Computed values

compound  symmetry  system  experiment  functional  result
Mo3Sb  Pm-3n  compare: elements  -  RPBE  volume in RPBE 16.97 Å³ per atom; formation energy in RPBE 0.130 eV per atom
FeSn4  P4/mmm  (111) face  -  r2SCAN  work function 4.2 eV
Sr2Mg2CuAs3  P6_3/mmc  -  -  r²SCAN+rVV10  calculated band gap 0.8 eV
TlLa2SbO6  P21/c  -  -  HSE06  calculated band gap 4.1 eV
aluminum tetraoxycarbide  Cmc2_1  -  formation enthalpy -2.652 eV/atom (powder, 298.15 K, vapour pressure measurements)  r2SCAN  formation energy -2.5 eV/atom
Ta2Nb2C3As2  P-3m1  (0001) surface  -  r2SCAN  adsorption energy of whole H2O in r2SCAN -0.19 eV
Fe2TaAl  P4/mmm  -  -  r2SCAN  density 10.51 g/cm³; energy above competing phases 25 meV/atom; cohesive energy 5.48 eV/atom
PbMg3Ti4O12  R-3  -  -  r²SCAN+rVV10  hole self-trapping energy 0.07 eV; depth of the self-trapped hole's level 1.32 eV